Computed values

- ordered CuAl$_{0.5}$Ga$_{0.5}$O$_{2}$ [#162]: PBEsol crystal density 5.746 g/cc, mean NN distance 1.873 angstrom, a 5.038 angstrom, c lattice constant 11.35 angstrom
- NbNaSe$_{2}$ [#194]: r2SCAN atomic volume 20.4 Å³/atom [experimental value: volume 20.10 Å³/atom (diffraction)]
- Sn2Ge5S7 [C2/m], on the lattice of Sn2Ge5Se7: PBEsol mean NN distance 2.607 angstrom, average nearest-neighbor distance at the 6-coordinate S site 2.845 angstrom
- Cd$_{4}$PtAuLi$_{2}$ [#160]: PBEsol D(E) averaged from about 0.2 eV below to about 0.2 eV above E$_{F}$ 0.260 states/eV per atom
- isoferroplatinum (FePt$_{3}$): MACE-MPA-0 (machine-learned potential) (remark: not the ground state) bulk modulus B$_{0}$ 248 GPa
- scandium oxide [#167], lattice fixed to that of In$_{2}$O$_{3}$: HSEsol calculated band gap 5.61 eV [experimental value: unstrained Sc2O3 (Ia-3): band gap 5.9 eV (single crystal)]
- Al$_{2}$CuNi [#123]: PBE atomic volume 12.7 Å³/atom
- zinc germanium nitride [#160], under uniaxial strain of -1% in the [0001] direction: PBEsol ΔE vs. the undeformed cell 1.076 meV atom⁻¹, applied uniaxial stress (σ > 0 for tension) -2.864 GPa
- Sr2HfZrO6 [Amm2]: r2SCAN (remark: doubtful) harmonic average of the effective mass of holes over crystal directions 1.389 mₑ
- disilicon dinitride oxide [#36], +3.6% biaxial strain in (010), no Poisson relaxation: GW (G₀W₀@PBE) calculated band gap 6.35 eV
- TiNbVN3 [P3m1], +0.8% biaxial strain in the (11-20) plane: CHGNet 0.3.0 (machine-learned potential) ΔE vs. the undeformed cell 1.532 meV atom⁻¹, average in-plane stress (σ$_{xx}$ + σ$_{yy}$)/2 (tensile > 0) 3.229 GPa
- manganese telluride [#225], collinear AFM, moments changing sign from one (001) plane to the next: PW91 (remark: doubtful: it includes the strain energy of another functional's geometry) energy relative to the FM-initialized state -21.94 meV per Mn atom
- Pb$_{2}$SeCTe$_{5}$ [#156]: rVV10 E$_{form}$ 0.37 eV atom⁻¹
- MgFeCr4O8 [Imm2], +1.5% uniaxial strain along [100], other dimensions held: r2SCAN calculated band gap 0.51 eV
- NiAs-type PtSn [P63/mmc], +2% uniaxial strain along [11-20]: r2SCAN density of states at the Fermi level 0.359 states/eV per atom, ⟨v$_{F}$⟩ 10.10 10⁵ m/s
- VAu$_{4}$O$_{4}$ [#121]: PBE D(E) averaged from about 0.2 eV below to about 0.2 eV above E$_{F}$ 0.334 states/eV per atom
- ordered BiAsSe$_{0.5}$Te$_{2.5}$, freestanding sheet: HSE06 calculated E$_{g}$^dir 1.398 eV
- ordered Sn$_{0.1}$Si$_{0.4}$Ge$_{0.5}$ [#44]: LDA (remark: doubtful: it includes the strain energy of another functional's geometry) E$_{form}$ 0.04 eV atom⁻¹
- TiSi$_{4}$C$_{5}$ [#160], +2% isotropic strain within the (0001) plane: GFN1-xTB (tight binding) m$_{e}$* 1.66 mₑ
- B1 silver fluoride: optB86b-vdW atomic volume 15.0 Å³/atom [experimental value: volume 14.89 Å³/atom (diffraction)]
- ZrTa$_{4}$N$_{5}$ [#187]: PET-OMat-S (machine-learned potential) lowest optical phonon frequency at Γ (imaginary shown as negative) 72.50 cm-1
- ordered Sn$_{0.5}$Ge$_{0.5}$HfO$_{4}$ [#35], pressure: 2 GPa: r2SCAN m$_{e}$* 0.43 mₑ
- LiScCoH5 [P4/nmm], +3% biaxial strain in the (001) plane: PET-OMat-S (machine-learned potential) lowest optical phonon frequency at Γ (imaginary shown as negative) 75.35 cm-1
- HfPt2Se6 [P-3m1], -0.5% uniaxial strain along [1-100]: PBE+D3(BJ) D(E) averaged from about 0.2 eV below to about 0.2 eV above E$_{F}$ 0.129 states/eV per atom, ΔE vs. the undeformed cell 0.199 meV atom⁻¹, applied uniaxial stress (σ > 0 for tension) -0.596 GPa
- Ag3Ni [Pm-3m]: PBEsol ⟨v$_{F}$⟩ 4.938 10⁵ m/s, isotropic shear modulus μ (Hill approximation) 37.75 GPa, E$_{Hill}$ 103.7 GPa, C$_{11}$ 161.5 GPa, C$_{12}$ 124.2 GPa, C$_{44}$ 60.32 GPa
- CoRh [#166]: revPBE magnetic moment 0.00 μ_B/atom
- ordered In$_{0.875}$Al$_{0.125}$As [#25], +1.5% isotropic strain within the (001) plane: PBEsol ΔE vs. the undeformed cell 2.589 meV atom⁻¹, average in-plane stress (σ$_{xx}$ + σ$_{yy}$)/2 (tensile > 0) 1.010 GPa
- ordered In$_{0.4}$Ga$_{0.4}$Al$_{0.2}$N [#160]: LDA a 3.059 angstrom, c lattice constant 37.78 angstrom, crystal density 7.585 g/cc, mean NN distance 2.146 angstrom, min. Ga–1NN distance 2.111 angstrom, longest Ga bond length in the first coordination shell 2.144 angstrom
- yttrium orthoaluminate [#74]: PBEsol atomic volume 10.1 Å³/atom [experimental value: YAlO3 (P63/mmc): volume 12.34 Å³/atom (diffraction)]
- ordered WS$_{1.75}$Se$_{0.25}$ [#156], under uniaxial strain of +1.6% in the [1-100] direction: PBE+D3(BJ) average transverse strain -0.261 %
- SnHfS$_{4}$ [#164], +1.6% isotropic strain within the (0001) plane: HSE06@PBE calculated E$_{g}$^dir 2.578 eV
- Pt2Al3 [P-3m1]: PBE (remark: without LO-TO splitting) highest Γ-point phonon frequency 349 cm-1